Calculated properties

Q: What does DFT-PBE give for ZrC (space group P63/mmc) (started as NiAs type)?
A: The volume is 14 Å³/atom.
Experiment gives ZrC (Fm-3m) a volume of 12.98 Å³/atom (298 K, diffraction).